PET-OMat-S (machine-learned potential) predicts that Cu2CdSiS4 (space group Pc) has an incompressibility of 71 GPa.
PET-OMAD-S (machine-learned potential) predicts that FeCoAl2 (space group Fm-3m) (at 5 GPa) has an incompressibility of 206 GPa.
As measured, GaSb (F-43m) has a bulk modulus of 56.2 GPa (300 K, from elastic constants). AFQMC gives zinc-blende GaSb (space group F-43m) an incompressibility of 71 GPa.
r2SCAN meta-GGA predicts that Ag5Pb (space group R32) has an incompressibility of 85 GPa.
WC gives rhombohedral Zn2TiPbO6 (space group R3, No. 146) an incompressibility of 176 GPa.
DFT (PBEsol) gives tetragonal LiBa2CuO4 (space group P4/mmm, No. 123) an incompressibility of 91 GPa.
DFT (PBEsol) predicts that rhombohedral Ga3AlB3N7 (space group R3m, No. 160) has an incompressibility of 236 GPa.
PET-OMAD-S (machine-learned potential) gives GaAlAsSb (space group Pmm2) an incompressibility of 56 GPa.